Computed values

formula & space group & case & method & volume [Å³/atom] & lab value \\
\hline
tetragonal InAlTe2 & I4/mcm & - & PBEsol & 29.0 & - \\
rock-salt indium monotelluride & - & ε_biax = -1.2% in the (111) plane & r2SCAN & 29.9 & unstrained InTe (Fm-3m): volume 29.22 Å³/atom (diffraction) \\
trigonal SrCa2O3 & P-3m1 & - & r2SCAN & 14.9 & - \\
rhombohedral Sc3In3ZrSe8 & R-3m & - & PBEsol & 25.3 & - \\
orthorhombic SrAuZn2Sn & Imm2 & - & r²SCAN+rVV10+SOC & 21.9 & - \\
trigonal discandium carbide & P-3m1 & ε_biax = +1% in the (0001) plane & PBEsol & 17.9 & - \\
orthorhombic ZrIrRhNi & Pmmm & - & r2SCAN & 14.6 & - \\
rhombohedral Cd4SnS4Te & R3m & - & r2SCAN & 22.5 & - \\
YIrP & P-62m & - & r2SCAN & 17.0 & - \\
tetragonal Cu2MgSiTe4 & I-42m & - & r2SCAN & 27.8 & - \\
orthorhombic Mg2HgSTe2 & Imm2 & - & PBEsol & 30.0 & - \\
monoclinic Na2In2SeTe3 & C2 & - & PET-OMat-S (machine-learned potential) & 37.6 & - \\
tetragonal tungsten trioxide & P4/ncc & under uniaxial strain of +3% in the [110] direction & AM05 & 14.1 & unstrained WO3 (P4/ncc): volume 13.74 Å³/atom (diffraction) \\
orthorhombic Sc3As2Se & Immm & - & PET-OMAD-S (machine-learned potential) & 19.8 & - \\
4H-zinc sulfide & - & at p = 2.5 GPa & Stillinger-Weber (force field) & 19.2 & ZnS (4-layer polytype, P63mc) at ambient pressure: volume 19.81 Å³/atom (diffraction) \\
rhombohedral PbSb2SnO6 & R3 & - & MACE-MPA-0+D3(BJ) (machine-learned potential) & 18.7 & - \\
orthorhombic HfNb3CN2 & Imm2 & - & r2SCAN & 12.5 & - \\
cubic Zr2WAu & Fm-3m & - & PBEsol & 18.6 & - \\
trigonal As3GaN4 & P3m1 & - & PBEsol & 13.8 & - \\
antiperovskite tetracobalt nitride & - & ε_biax = -3% in the (111) plane & r2SCAN & 9.9 & - \\
LaCuSnS3 & P21/m & - & PBEsol & 22.8 & - \\
hexagonal MgZnSSe & P6_3mc & at p = 1 GPa & PBEsol & 22.2 & - \\
half-Heusler TiIrAs & F-43m & - & r2SCAN & 17.2 & - \\
orthorhombic InGa3As4 & Pmm2 & ε_biax = -1% in the (010) plane & LDA & 23.2 & - \\